{"formula": "ErPdSb", "sg": "F-43m", "xc": "r2SCAN", "magnetic moment [μB/atom]": 0.97}
{"formula": "MgCd3S3Se", "sg": "P3m1", "case": "+2.4% biaxial strain in (0001), no Poisson relaxation", "xc": "PBEsol", "lowest zone-center optical phonon frequency (negative if imaginary) [cm⁻¹]": 33.85}
{"formula": "TaAsO5", "sg": "P4/n", "xc": "SevenNet-0 (machine-learned potential)", "cell volume per atom [Å3/atom]": 13.0}
{"formula": "TaW2S2Se4", "sg": "P3m1", "xc": "rVV10", "bulk modulus [GPa]": 46}
{"formula": "TaCu2Al3", "sg": "P4/mmm", "xc": "r2SCAN", "phonon-limited in-plane resistivity ρab at room temperature [μΩ cm]": 22.45, "300 K lattice-scattering resistivity along c [μΩ cm]": 26.16, "total EPC strength λ": 0.543, "electron mean free path λ (300 K) [nm]": 6.824}
{"formula": "MgHg2MnTe4", "sg": "P-4m2", "xc": "r2SCAN", "remark": "not the ground state", "formation energy [eV per atom]": -0.50}
{"formula": "Cu3Au-type Ni3Sn", "case": "+1.6% strain applied along the [001] axis", "xc": "PET-OMAD-S (machine-learned potential)", "cell volume per atom [Å3/atom]": 12.5, "expt.": "unstrained Ni3Sn (Pm-3m): volume 13.03 Å³/atom (diffraction)"}
{"formula": "AgAlS2", "sg": "R-3m", "case": "-2.4% strain applied along the [1-100] axis", "xc": "PBEsol", "remark": "without LO-TO splitting", "highest-frequency Γ mode without LO–TO splitting [cm⁻¹]": 471}
{"formula": "CdZnSeTe", "sg": "I2_12_12_1", "case": "at a pressure of 4 GPa", "xc": "Stillinger-Weber (force field)", "remark": "without LO-TO splitting", "highest-frequency Γ mode without LO–TO splitting [cm⁻¹]": 317}
{"formula": "In2SnI4", "sg": "C2/m", "xc": "PBEsol", "remark": "doubtful: the cell's symmetry or starting geometry may have kept it from a lower structure", "density [g/cm3]": 4.744}
{"formula": "Mg3BN3", "sg": "P4/mmm", "xc": "LDA", "remark": "doubtful: the gap is so narrow that the bands may be inverted", "electron effective mass m* [mₑ]": 0.27}
{"formula": "B2 VRu", "sg": "Pm-3m", "xc": "r²SCAN+D3(BJ)-ATM", "cell volume per atom [Å3/atom]": 13.2, "expt.": "volume 13.37 Å³/atom (diffraction)"}
{"formula": "CsInCl3", "sg": "R-3", "xc": "PBEsol", "max. Γ phonon freq. (computed cell) [cm⁻¹]": 243.9}
{"formula": "Pd6In3Tl2Ga", "sg": "Cmmm", "xc": "SOGGA11", "DOS near EF (about ±0.4 eV) [states/eV per atom]": 0.366}
{"formula": "MnRe3Ga4Si4", "sg": "I4mm", "case": "+1.5% strain applied along the [110] axis", "xc": "PBEsol", "strain energy [meV per atom]": 2.651, "applied uniaxial stress (σ > 0 for tension) [GPa]": 4.431}
{"formula": "RuCu8", "sg": "I4/mmm", "case": "at a pressure of 9 GPa", "xc": "N12", "DOS near EF (about ±0.2 eV) [states/eV per atom]": 0.619}
{"formula": "CdMg2STe2", "sg": "C222", "xc": "HSE06", "cell volume per atom [Å3/atom]": 26.9}
{"formula": "CsAlTe2", "sg": "I4/mcm", "xc": "HSE06", "calculated Eg [eV]": 2.73}
{"formula": "Cs2NaAlBr5F", "sg": "I4mm", "xc": "HSE06", "remark": "doubtful", "reciprocal of the direction-averaged inverse hole effective mass [mₑ]": 0.990}
{"formula": "Pd2AgSn2", "sg": "P-3m1", "xc": "r²SCAN+SOC", "formation energy [eV per atom]": -0.36}
{"formula": "ZrPd3Au2", "sg": "Cmmm", "xc": "r2SCAN", "DOS near EF (about ±0.2 eV) [states/eV per atom]": 0.331}
{"formula": "MnFeB2", "sg": "Amm2", "xc": "r2SCAN", "cell volume per atom [Å3/atom]": 8.3}
{"formula": "SnGe5S2Te4", "sg": "Cm", "case": "-1% uniaxial strain along [100]", "xc": "PBEsol", "strain energy [meV per atom]": 0.525, "applied uniaxial stress (σ > 0 for tension) [GPa]": -0.741}
{"formula": "GaAl2P2N", "sg": "Imm2", "xc": "HSE06", "cell volume per atom [Å3/atom]": 16.7}